Computed values

CdBrI (space group P3m1), sheet, 1 layer; r2SCAN+rVV10 (remark: doubtful); electron affinity (EA): 3.76 eV
rhombohedral NbBiC₂ (space group R3m), freestanding sheet, 4 layers; GGA-PBE (remark: doubtful); WF: 5.77 eV
tetragonal PdCoFe₂ (space group P4/mmm); PET-OMat-S (machine-learned potential); volume per atom: 12.7 Å3/atom
rhombohedral GaInSeTe (space group R3m), freestanding sheet, 1 layer; PET-OMat-S (machine-learned potential) (remark: doubtful: it includes the strain energy of another functional's geometry); ΔEf: -0.43 eV per atom
PtPdSi4 (space group R-3m); PET-OMat-S (machine-learned potential); volume per atom: 15.5 Å3/atom
roquesite (InCuS₂); GGA-PBEsol; ΔEf: -0.51 eV per atom; vs measured: formation enthalpy -221.7 kJ/mol
rhombohedral Cd₄RbAs₃ (space group R-3m), neutral V_{Cd} defect (3-fold site), 32-atom cell, from the pure elements; PET-OMAD-S (machine-learned potential); formation enthalpy: 1.87 eV
orthorhombic GaY₃Sc₆N₁₀ (space group Amm2); PET-MAD-S 1.6 (machine-learned potential); ΔEf: -1.88 eV per atom